First-principles data

Calculations on trigonal Y3PdZn2 (space group P-3m1) with HSE12s yield an atomic volume of 22.7 Å³ per atom.
With PET-OMat-S (machine-learned potential), we obtain for BaSrZnSi (space group R3m) an atomic volume of 34.9 Å³ per atom.
With TPSS, we obtain for AgAlO2 (space group I-42d) an atomic volume of 12.8 Å³ per atom. Measurements on AgAlO2 (P63/mmc) find a volume of 11.09 Å³/atom (diffraction).
Calculations on ScZr2AgCu2Al3 (space group Amm2) with r2SCAN yield an atomic volume of 17.3 Å³ per atom.
Calculations on tetragonal AcSBr (space group P4/nmm) (-2.4% uniaxial strain along [001]) with r2SCAN+SOC yield an atomic volume of 31.7 Å³ per atom.
With GFN1-xTB (tight binding), we obtain for monoclinic GaAl3PAs3 (space group Cm) an atomic volume of 22.0 Å³ per atom.
Calculations on tetragonal SrSiN2 (space group I-42d) with r2SCAN+rVV10 yield an atomic volume of 13.0 Å³ per atom. Measurements on SrSiN2 (P21/c) find a volume of 13.71 Å³/atom (150 K, diffraction).
Calculations on monoclinic InGa2Te2 (space group Cm) with LDA yield an atomic volume of 25.3 Å³ per atom.
With HSE06, we obtain for rhombohedral CaZn2WO6 (space group R3) an atomic volume of 12.0 Å³ per atom.
With MS0, we obtain for hexagonal TaRu5 (space group P-62m) an atomic volume of 14.1 Å³ per atom.
Calculations on orthorhombic Rb2CuAuC4 (space group Pmmm) (at 1.5 GPa) with r2SCAN yield an atomic volume of 23.6 Å³ per atom.
With PBEsol, we obtain for A15 Mo3Pt (space group Pm-3n) an atomic volume of 15.2 Å³ per atom. As measured, Mo3Pt (Pm-3n) has a volume of 15.50 Å³/atom (diffraction).
With HSE03, we obtain for tetragonal NiCu4 (space group I4/m) (+1.2% biaxial strain in the (001) plane) an atomic volume of 11.7 Å³ per atom.
With PBEsol, we obtain for triclinic Cu2InAlSe3S (space group P1) an atomic volume of 21.8 Å³ per atom.
Calculations on monoclinic Cs2RbBr3F6 (space group C2/m) with HSE06 yield an atomic volume of 30.8 Å³ per atom.
With PBEsol, we obtain for tetragonal MoVAl6 (space group P4/mmm) an atomic volume of 14.6 Å³ per atom.